Computed values

CaAu3 (space group I4/mmm) was studied in DFT-PBE (remark: doubtful: it includes the strain energy of another functional's geometry), where its formation energy equals -0.54 eV per atom. Within rVV10, MoReTe4 (space group P-6m2) (at 0.5 GPa) is found to have a lattice constant a of 3.650 Å, a lattice constant c of 13.77 Å, a density of 8.287 g/cm³, a mean distance to the nearest neighbour of 2.750 Å, a shortest distance from Mo to its first shell of neighbours of 2.773 Å and a longest distance from Mo to its first shell of neighbours of 2.773 Å. ordered Cd0.5Zn0.5S (space group P-4m2) was studied in GW (G0W0@PBE), where its theoretical band gap equals 2.26 eV. KEuHfMoO6 (space group F-43m) was studied in hybrid DFT (HSE06) (remark: doubtful), where its theoretical band gap equals 0.00 eV. Within DFT (r2SCAN), Al3B3N5As (space group Amm2) (remark: doubtful) is found to have a density of states within about 0.4 eV of the Fermi level of 0.147 states/eV per atom. CuBS2 (space group I-42d) ((001) plane strained biaxially by +0.5%) was studied in DFT-PBEsol (remark: doubtful), where its mean in-plane stress, positive in tension equals 0.780 GPa. Within DFT-PBEsol, Al2PAs (space group P-4m2) is found to have a density of 3.071 g/cm³, a mean distance to the nearest neighbour of 2.399 Å, a lattice constant a of 3.940 Å, a lattice constant c of 5.569 Å and a mean distance from the Al site to its 4 nearest neighbours of 2.413 Å. Nb4AsP3 (space group Pmm2) (+1.5% uniaxial strain along [010]) was studied in WC (remark: doubtful), where its density of states within about 0.2 eV of the Fermi level equals 0.139 states/eV per atom. calcium digermanide (CaGe2) (space group I4/mmm) was studied in PET-OMat-S (machine-learned potential), where its elastic Debye temperature equals 186.3 K. Within vdW-DF-C09, MgZn2S2Se (space group P3m1) (-1.5% biaxial strain in the (0001) plane) is found to have an energy relative to the unstrained cell of 3.606 meV/atom and a mean in-plane stress, positive in tension of -1.885 GPa. Ag2BiO3 (space group Pc) (under +2.25% shear between [100] and [010]) was studied in DFT-PBEsol (remark: doubtful: it relaxed to a cell whose proportions differ from the given one's by over 8%), where its hole mass (harmonic mean over directions) equals 1.292 m_e, its energy relative to the unstrained cell equals 0.456 meV/atom and its shear stress equals 0.441 GPa. Within HSE06@PBE, ordered LiTa0.5Nb0.5O3 (space group Pmm2) (under +3.6% shear between [010] and [001]) is found to have a theoretical smallest direct gap of 3.980 eV. Within DFT (r2SCAN), SrAgAs (space group P63/mmc) is found to have a bulk modulus of 56 GPa. Within PET-MAD-S 1.6 (machine-learned potential), YScN2 (space group P4/mmm) (+1.6% [110] uniaxial strain) is found to have a lowest optical phonon at the zone centre (negative if imaginary) of -69.97 cm⁻¹. Within LDA+SOC, WSnTe4 (space group P3m1) (remark: doubtful: it includes the strain energy of another functional's geometry) is found to have a formation energy of 0.17 eV per atom. Within PBEsol+SOC, SbAlP2 (space group P-4m2) is found to have a density of states within about 0.2 eV of the Fermi level of 0.382 states/eV per atom and a mean Fermi velocity of 5.139 10⁵ m/s. Mn2CuAl (space group Pmmm) was studied in PBE+rVV10L, where its theoretical band gap equals 0.00 eV. Within DFT-PBE, Sc2LaAlO6 (space group R3) (at 12 GPa) is found to have an electron effective mass of 1.36 electron masses. Within DFT (r2SCAN), Ni4Sn3Si (space group Pm) (-1.5% biaxial strain in the (010) plane) is found to have a longest distance from Si to its first shell of neighbours of 2.471 Å and a strain normal to the (010) plane of 2.047 %. HfSi5N8 (space group R-3m) was studied in HSE06@PBE, where its theoretical band gap equals 3.27 eV. molybdenum mononitride (MoN) (space group P63/mmc) was studied in LAK, where its density of states within about 0.2 eV of the Fermi level equals 0.356 states/eV per atom. Experiment gives AuBr (I41/amd) a volume of 27.85 Å³/atom (diffraction). I-aurous bromide was studied in DFT (LDA) (remark: doubtful: it relaxed to a cell whose proportions differ from the given one's by over 8%), where its volume equals 24.4 Å³ per atom. Within SevenNet-0 (machine-learned potential), La3YO6 (space group Pm) ((001) plane strained biaxially by -0.5%) is found to have a volume of 15.9 Å³ per atom. Within DFT (LDA), CuGaCr2Se6 (space group R3) (-0.5% [0001] uniaxial strain) is found to have a magnetic moment of 0.43 μB per atom.